crystal & symmetry & method & result & expt. \\
\hline
LaAlO3 & P-1 & r²SCAN shifted to the HSE06 gap & long-wavelength refractive index 1.77; electronic part of the relative permittivity (ε$_{el}$) 3.14; refractive index at 589 nm 1.80; zero-frequency electronic birefringence Δn(0) 0.031; birefringence at 589 nm 0.033; V-number 49 & LaAlO3 (phase not stated): refractive index 4.98 (at 299792 nm, at 1 THz), electronic permittivity 4 \\
RbKSnBr$_{4}$ & I4mm, tetragonal & r²SCAN+rVV10 shifted to the HSE06 gap & long-wavelength refractive index 2.13; electronic part of the relative permittivity (ε$_{el}$) 4.52; refractive index at 589 nm 2.11; zero-frequency electronic birefringence Δn(0) 0.352; birefringence at 589 nm 0.233; E$_{onset}$ (direct absorption, α = 1/μm) 1.48 eV & - \\
PdSnS4 & P2/m & r²SCAN+rVV10 shifted to the HSE06 gap & long-wavelength refractive index 3.52; electronic part of the relative permittivity (ε$_{el}$) 12.4; refractive index at 589 nm 4.26; zero-frequency electronic birefringence Δn(0) 0.296; birefringence at 589 nm 0.289; E$_{onset}$ (direct absorption, α = 1/μm) 1.45 eV & - \\
monocarboaluminate (Ca$_{4}$Al$_{2}$(CO$_{3}$)(OH)$_{12}$·5H$_{2}$O) & - & r²SCAN+rVV10 shifted to the HSE06 gap & long-wavelength refractive index 1.56; electronic part of the relative permittivity (ε$_{el}$) 2.44; refractive index at 589 nm 1.57; zero-frequency electronic birefringence Δn(0) 0.021; birefringence at 589 nm 0.023; V-number 75 & - \\
Bi$_{2}$TeSI$_{2}$ & Pm, monoclinic & r²SCAN shifted to the HSE06 gap with spin–orbit coupling & long-wavelength refractive index 3.33; electronic part of the relative permittivity (ε$_{el}$) 11.1; refractive index at 589 nm 3.67; zero-frequency electronic birefringence Δn(0) 0.429; birefringence at 589 nm 0.107; E$_{onset}$ (direct absorption, α = 1/μm) 1.17 eV & - \\
C$_{4}$H$_{4}$N$_{2}$NiO$_{10}$V$_{4}$ & Cmcm, orthorhombic & r²SCAN+rVV10 shifted to the HSE06 gap & long-wavelength refractive index 2.38; electronic part of the relative permittivity (ε$_{el}$) 5.68; zero-frequency electronic birefringence Δn(0) 0.673; birefringence at 589 nm 0.621; E$_{onset}$ (direct absorption, α = 1/μm) 1.66 eV; calculated absorption onset energy minus bandgap 0.04 eV & - \\
germanium oxide & I4/m, tetragonal & r²SCAN shifted to the HSE06 gap & long-wavelength refractive index 1.79; electronic part of the relative permittivity (ε$_{el}$) 3.21; refractive index at 589 nm 1.81; zero-frequency electronic birefringence Δn(0) 0.068; birefringence at 589 nm 0.068; V-number 55 & GeO2 (P42/mnm): electronic permittivity 4.1 (in the basal plane); GeO2 (hexagonal, P3121): size of the birefringence 0.04; GeO2 (quartz, P3121): refractive index 1.735 \\
Ba$_{2}$Ta$_{2}$S$_{7}$ & C2/m, monoclinic & r²SCAN+rVV10 shifted to the HSE06 gap & long-wavelength refractive index 2.24; electronic part of the relative permittivity (ε$_{el}$) 5.04; refractive index at 589 nm 2.42; zero-frequency electronic birefringence Δn(0) 0.052; birefringence at 589 nm 0.063; V-number 8.0 & - \\
S4N2 & P42nm & r²SCAN+rVV10 shifted to the HSE06 gap & long-wavelength refractive index 2.34; electronic part of the relative permittivity (ε$_{el}$) 5.47; refractive index at 589 nm 2.72; zero-frequency electronic birefringence Δn(0) 0.648; birefringence at 589 nm 1.046; E$_{onset}$ (direct absorption, α = 1/μm) 2.32 eV & - \\
C$_{5}$H$_{4}$NBr$_{3}$ & C2/m, monoclinic & r²SCAN+rVV10 shifted to the HSE06 gap & long-wavelength refractive index 1.85; electronic part of the relative permittivity (ε$_{el}$) 3.43; refractive index at 589 nm 1.92; zero-frequency electronic birefringence Δn(0) 0.411; birefringence at 589 nm 0.465; V-number 16 & - \\
Cs$_{2}$MgPu$_{2}$Se$_{6}$ & C2/m, monoclinic & r²SCAN+rVV10 shifted to the HSE06 gap & long-wavelength refractive index 2.47; electronic part of the relative permittivity (ε$_{el}$) 6.08; refractive index at 589 nm 2.61; zero-frequency electronic birefringence Δn(0) 0.456; birefringence at 589 nm 0.457; E$_{onset}$ (direct absorption, α = 1/μm) 1.50 eV & - \\
PON$_{3}$H$_{6}$ & P2$_{1}$/c, monoclinic & r²SCAN+rVV10 shifted to the HSE06 gap & long-wavelength refractive index 1.59; electronic part of the relative permittivity (ε$_{el}$) 2.53; refractive index at 589 nm 1.60; zero-frequency electronic birefringence Δn(0) 0.058; birefringence at 589 nm 0.060; V-number 69 & - \\
Tl$_{2}$ThCl$_{6}$ & P2$_{1}$/c, monoclinic & r²SCAN shifted to the HSE06 gap with spin–orbit coupling & long-wavelength refractive index 1.89; electronic part of the relative permittivity (ε$_{el}$) 3.58; refractive index at 589 nm 1.94; zero-frequency electronic birefringence Δn(0) 0.012; birefringence at 589 nm 0.013; V-number 28 & - \\
C15H8BrCl2FO & Pc & r²SCAN+rVV10 shifted to the HSE06 gap & long-wavelength refractive index 1.86; electronic part of the relative permittivity (ε$_{el}$) 3.46; refractive index at 589 nm 1.96; zero-frequency electronic birefringence Δn(0) 0.205; birefringence at 589 nm 0.322; V-number 9.8 & - \\
DyAgTe$_{2}$ & P$\bar{4}$2$_{1}$m, tetragonal & r²SCAN+rVV10 shifted to the HSE06 gap & long-wavelength refractive index 3.09; electronic part of the relative permittivity (ε$_{el}$) 9.52; refractive index at 589 nm 3.76; zero-frequency electronic birefringence Δn(0) 0.088; birefringence at 589 nm 0.083; E$_{onset}$ (direct absorption, α = 1/μm) 1.92 eV & - \\
K$_{2}$PaF$_{6}$ & P4$_{2}$/mnm, tetragonal & r²SCAN shifted to the HSE06 gap & long-wavelength refractive index 1.40; electronic part of the relative permittivity (ε$_{el}$) 1.97; refractive index at 589 nm 1.41; zero-frequency electronic birefringence Δn(0) 0.015; birefringence at 589 nm 0.015; V-number 63 & - \\
bismuth thioiodide & P2$_{1}$/m, monoclinic & r²SCAN shifted to the HSE06 gap with spin–orbit coupling & long-wavelength refractive index 3.00; electronic part of the relative permittivity (ε$_{el}$) 9.01; refractive index at 589 nm 3.55; zero-frequency electronic birefringence Δn(0) 0.382; birefringence at 589 nm 0.659; E$_{onset}$ (direct absorption, α = 1/μm) 1.56 eV & - \\
Ru$_{2}$HfSi & Fm$\bar{3}$m, cubic & r²SCAN shifted to the HSE06 gap & long-wavelength refractive index 4.70; electronic part of the relative permittivity (ε$_{el}$) 22.1; refractive index at 589 nm 5.41; E$_{onset}$ (direct absorption, α = 1/μm) 0.91 eV; calculated absorption onset energy minus bandgap 0.07 eV; E$_{onset}$ (direct absorption, α = 10/μm) 1.71 eV & - \\
Sr$_{2}$RhRuO$_{6}$ & R$\bar{3}$, rhombohedral & r²SCAN shifted to the HSE06 gap & long-wavelength refractive index 3.26; electronic part of the relative permittivity (ε$_{el}$) 10.7; refractive index at 589 nm 4.58; zero-frequency electronic birefringence Δn(0) 0.061; birefringence at 589 nm 0.204; E$_{onset}$ (direct absorption, α = 1/μm) 1.44 eV & - \\
K$_{5}$ClF$_{4}$ & R$\bar{3}$m, rhombohedral & r²SCAN shifted to the HSE06 gap & long-wavelength refractive index 1.45; electronic part of the relative permittivity (ε$_{el}$) 2.10; refractive index at 589 nm 1.46; zero-frequency electronic birefringence Δn(0) 0.009; birefringence at 589 nm 0.010; V-number 72 & - \\
Ra(OH)Cl·2H$_{2}$O & P4/nmm, tetragonal & r²SCAN+rVV10 shifted to the HSE06 gap & long-wavelength refractive index 1.65; electronic part of the relative permittivity (ε$_{el}$) 2.73; refractive index at 589 nm 1.67; zero-frequency electronic birefringence Δn(0) 0.020; birefringence at 589 nm 0.022; V-number 61 & - \\
Na$_{2}$Li$_{3}$AuO$_{4}$ & C2/m, monoclinic & r²SCAN shifted to the HSE06 gap & long-wavelength refractive index 1.86; electronic part of the relative permittivity (ε$_{el}$) 3.47; refractive index at 589 nm 1.92; zero-frequency electronic birefringence Δn(0) 0.293; birefringence at 589 nm 0.332; V-number 22 & - \\
Tl$_{3}$Bi(AsO$_{4}$)$_{2}$ & P$\bar{3}$m1, trigonal & r²SCAN shifted to the HSE06 gap & long-wavelength refractive index 2.10; electronic part of the relative permittivity (ε$_{el}$) 4.42; refractive index at 589 nm 2.18; zero-frequency electronic birefringence Δn(0) 0.048; birefringence at 589 nm 0.059; V-number 20 & - \\
CsIrHBr$_{6}$ & P1, triclinic & r²SCAN+rVV10 shifted to the HSE06 gap & long-wavelength refractive index 2.73; electronic part of the relative permittivity (ε$_{el}$) 7.45; refractive index at 589 nm 1.60; zero-frequency electronic birefringence Δn(0) 1.218; birefringence at 589 nm 0.765; E$_{onset}$ (direct absorption, α = 1/μm) 0.98 eV & - \\